Simulation summary

- C$_6$H$_5$IN$_2$ in P$\bar{1}$: r2SCAN+D3(BJ) formation energy -0.03 eV per atom
- alpha-Ta5Si3 in I4/mcm: PBEsol bulk elastic modulus 224 GPa
- Ba$_3$ZnO$_4$ in Amm2: MACE-MPA-0 (machine-learned potential) volume per atom 23.5 Å^3/atom
- AgNCO in P21/m, at 1.5 GPa: PBEsol+D3(BJ) volume per atom 12.5 Å^3/atom [measured: AgNCO (P21/m) at ambient pressure: volume = 14.89 Å³/atom (diffraction)]